Calculated properties

According to r²SCAN, Lu₆As₃Sb₂Bi (No. 12) has a formation energy from the elements of -1.4 eV/atom.
According to GGA-PBEsol, Ag₇In₃ (No. 12) has a formation energy from the elements of -0.1 eV/atom.
At the HSE level, Zn₃Se₂Te (No. 119) shows a formation energy from the elements of -0.8 eV/atom.
According to GGA-PBEsol, La₂Nb₂SiO₉ (No. 12) has a formation energy from the elements of -3.1 eV/atom.
At the LAK level, MgIn₂GeN₄ (No. 25) (remark: doubtful: it includes the strain energy of another functional's geometry) shows a formation energy from the elements of -0.2 eV/atom.
At the HSE level, CrRu₃ (No. 59) shows a formation energy from the elements of 0.3 eV/atom.
At the vdW-DF level, Sn₂CrTe₆ (No. 12) (remark: doubtful: it includes the strain energy of another functional's geometry) shows a formation energy from the elements of -0.1 eV/atom.
According to r²SCAN, Nb₂Co₂GeTi (No. 26) has a formation energy from the elements of -0.2 eV/atom.
According to HSE, Ga₃TiSn₂N₂ (No. 156) has a formation energy from the elements of -0.2 eV/atom.
At the HSE level, Co₃Ni₄Pt (No. 10) (remark: doubtful: it includes the strain energy of another functional's geometry) shows a formation energy from the elements of -0.2 eV/atom.
According to optB88-vdW, IrSi (iridium monosilicide) (No. 14) (remark: doubtful: it includes the strain energy of another functional's geometry) has a formation energy from the elements of -0.4 eV/atom. Measurements on IrSi (Pnma) find a formation enthalpy of -128.8 kJ/mol (powder, high-temperature direct synthesis calorimetry).
At the LAK level, Pt₅Ni (No. 65) (remark: doubtful: it includes the strain energy of another functional's geometry) shows a formation energy from the elements of -0.1 eV/atom.
According to HSE, Zr₄VGe₃ (No. 140) has a formation energy from the elements of -0.8 eV/atom.
At the r²SCAN level, YFe₂C₂ (No. 139) shows a formation energy from the elements of -0.1 eV/atom.
According to MS0, ZrCrIr₆ (No. 123) (remark: doubtful: it includes the strain energy of another functional's geometry) has a formation energy from the elements of -0.4 eV/atom.
At the GGA-PBEsol level, Nb₄GaTe₈ (No. 216) shows a formation energy from the elements of -0.4 eV/atom.